Computed values

tetragonal barium titanate by PBEsol (remark: without LO-TO splitting) => highest zone-center phonon frequency 523 cm⁻¹ [experiment: highest zone-centre phonon 519 cm⁻¹ (polycrystal, Raman)]
zinc-blende cadmium oxide by PBE (remark: without LO-TO splitting) => highest zone-center phonon frequency 312 cm⁻¹ [experiment: CdO (rocksalt, Fm-3m): highest zone-centre phonon 262 cm⁻¹ (infrared measurements)]
SrBaTi2O6 (P4/mmm), +1% biaxial strain in the (001) plane by PBEsol => strain normal to the (001) plane -0.623 %
lead bromide (P42/mnm, tetragonal), biaxially strained by -1% in the (001) plane by PBEsol => hole mass (harmonic mean over directions) 1.237 m_e, energy relative to the unstrained cell 0.786 meV/atom, mean in-plane stress, positive in tension -0.294 GPa
intermetallic AuLi3 (Fm-3m, cubic) by r²SCAN (remark: doubtful: it includes the strain energy of another functional's geometry) => formation energy -0.4 eV per atom
cesium sodium selenide CsNaSe (P4/nmm, tetragonal) by r²SCAN => volume 34 Å³ per atom [experiment: volume 33.56 Å³/atom (diffraction)]
Li2AuP (P63/mmc), -1.2% biaxial strain in the (0001) plane by PBEsol => strain normal to the (0001) plane 0.443 %
lead zinc rhenium oxide Pb2ZnReO6 (Fm-3m, cubic) by PBEsol (remark: doubtful) => formation energy -1.4 eV per atom
P2 Pb1 Si1 (R3m, rhombohedral), biaxially strained by -0.8% in the (0001) plane by HSE06 => calculated smallest direct gap 1.748 eV
intermetallic RuPtCu2Al8 (C222, orthorhombic) by MACE-MPA-0 (machine-learned potential) => volume 15 Å³ per atom
C5 N8 Sn1 (I-4, tetragonal) by PBE (remark: doubtful: it includes the strain energy of another functional's geometry) => formation energy 0.6 eV per atom
CaCd2As2 (P-3m1) by PBEsol => density 5.857 g/cm³, mean distance to the nearest neighbour 2.761 Å, lattice constant a 4.378 Å, lattice constant c 7.085 Å, mean distance from the As site to its 7 nearest neighbours 2.855 Å [experiment: density 5.74 g/cm³ (CaAl2Si2 type, X-ray density, X-ray diffraction), a = 4.391, c = 7.184 Å (CaAl2Si2 type, X-ray diffraction)]
titanium niobium nitride TiNb5N6 (Cmmm, orthorhombic) by r²SCAN => density of states within about 0.4 eV of the Fermi level 0.454 states/eV per atom
cobalt ruthenium silicide CoRuSi2 (P4mm, tetragonal) by PBEsol => density of states within about 0.2 eV of the Fermi level 0.614 states/eV per atom, mean Fermi velocity 2.717 10⁵ m/s
indium aluminum nitride In2AlN3 (Imm2, orthorhombic) by LAK (remark: doubtful) => hole mass (harmonic mean over directions) 0.376 m_e
bismuth lead niobium oxide BiPb2NbO6 (P4/mmm, tetragonal) by MACE-MPA-0 (machine-learned potential) => formation energy -1.6 eV per atom
scandium indium aluminum nitride ScInAlN3 (P3m1, trigonal), [1-100]–[0001] shear strain: +3.6% by PBE => hole mass (harmonic mean over directions) 0.588 m_e, energy relative to the unstrained cell 4.906 meV/atom, shear stress 3.977 GPa
magnesium zinc oxide MgZnO2 (R-3m, rhombohedral) by PBEsol+D3 => volume 9 Å³ per atom
potassium bismuth titanium oxide KBiTi2O6 (P4/mmm, tetragonal) by PBE => formation energy -2.4 eV per atom
CsCl-type ScPt by PBEsol (remark: doubtful) => density of states within about 0.2 eV of the Fermi level 0.562 states/eV per atom, mean Fermi velocity 7.914 10⁵ m/s
strontium zirconium tin oxide Sr2ZrSnO6 (P4/m, tetragonal), biaxially strained by +1% in the (001) plane by PBEsol => strain normal to the (001) plane -0.594 %
RhIr5Al6 (P4/mmm), on the lattice of RhCo5Al6 by r²SCAN => density of states within about 0.4 eV of the Fermi level 0.163 states/eV per atom
Al1 B3 N3 P1 (Imm2, orthorhombic), at 4.5 gigapascals by GFN1-xTB (tight binding) (remark: doubtful) => mean electron effective mass 0.89 electron masses
hafnium zirconium oxide HfZr3O8 (P-4m2, tetragonal), biaxially strained by -1.6% in the (001) plane by PBEsol => strain normal to the (001) plane 0.752 %
intermetallic Bi3Cu3Sn2 (Pmm2, orthorhombic) by MS2 (remark: doubtful: it includes the strain energy of another functional's geometry) => formation energy 0.2 eV per atom
Al3 As2 Sb1 (I-4m2, tetragonal), biaxially strained by -1% in the (001) plane by LDA => volume 24 Å³ per atom
HfZrSi2O8 (I-4m2), -0.5% biaxial strain in the (110) plane by PBE => strain normal to the (110) plane 0.583 %
intermetallic Mn3Ni5 (Im-3m, cubic) by PET-OMat-S (machine-learned potential) => volume 12 Å³ per atom
wurtzite gallium phosphide (P63mc, hexagonal) by GFN1-xTB (tight binding) => volume 23 Å³ per atom [experiment: GaP (F-43m): volume 20.24 Å³/atom (diffraction)]
aluminum nitride (Fm-3m, cubic) by GW (G0W0@PBE) => calculated smallest direct gap 7.301 eV [experiment: AlN (F-43m): smallest direct gap 5.93 eV (film, spectroscopic ellipsometry)]
hafnium germanate (P-4m2, tetragonal), at 3 gigapascals by revTPSS (remark: doubtful) => hole mass (harmonic mean over directions) 1.470 m_e
tin silicide SnSi3 (Fmm2, orthorhombic) by PBEsol (remark: without LO-TO splitting) => highest zone-center phonon frequency 477 cm⁻¹